Calculated properties

When monoclinic BiSbSe3 (space group No. 8) is calculated with r²SCAN (remark: doubtful: it includes the strain energy of another functional's geometry), the formation energy from the elements is -0.34 eV atom⁻¹. When the (001) surface of Ba2AuSe (space group Pmmn) (9.4 Å film) is calculated with HSEsol, the E_vac − EF is 2.28 eV. We ran GGA-PBEsol on tetragonal AgBaCuSb2 (space group No. 129) and found that its electronic density of states near the Fermi level (within about 0.4 eV) is 0.322 states/eV per atom. When Ca_{Mg} in cubic H6IrMgNa (space group No. 216) (1 of 4 replaced) is calculated with B3PW91, the theoretical largest eigenvalue gap in the neighborhood of the Fermi level is 5.023 eV and the theoretical electronic gap between occupied and empty levels is 5.023 eV. We ran r²SCAN on Pd6NiSn (space group P4/mmm) (remark: doubtful: the average over energy may be far from the value at the Fermi level itself, and can even change the other way) and found that its electronic density of states near the Fermi level (within about 0.4 eV) is 1.310 states/eV per atom. We ran r²SCAN on v_{V}^{0} in monoclinic O5SrTiV (space group No. 15) (supercell size: 32 atoms, reference: pure elements) and found that its defect formation energy is 5.15 eV. When monoclinic AsGa4NP2(010) (space group No. 8) (7.4 Å slab) is calculated with r2SCAN+D4 (remark: doubtful: it includes the strain energy of another functional's geometry), the γ_surf is 0.85 J/m². When rhombohedral BaC2F2O6Pb2 (space group No. 166) is calculated with rVV10, the V/N is 14.1 Å³/atom. When it is measured, the volume is 14.03 Å³/atom (293 K, diffraction). We ran r²SCAN on tetragonal Rb2SnSrTe4(001) (space group No. 121) (8.0 Å slab) and found that its electron affinity (EA) is 4.09 eV. When Y_{i}^{0} in hexagonal Al2Cu3Y (space group No. 191) (supercell size: 54 atoms, reference: pure elements) is calculated with PET-OMat-S (machine-learned potential) (remark: doubtful), the defect formation energy is 1.01 eV. We ran HSE06 on CoPt2Ni4 (space group C2/m) and found that its theoretical band gap Eg is 0.00 eV. When monoclinic Sc6Te5 (space group No. 12) is calculated with r²SCAN, the ρ_calc is 5.298 g/cc, the average nearest-neighbour interatomic distance is 2.915 angstrom, the unit-cell parameter a is 7.030 angstrom, the lattice parameter b is 12.20 angstrom, the unit cell dimension c is 7.066 angstrom and the conventional unit cell angle β is 110.2 deg.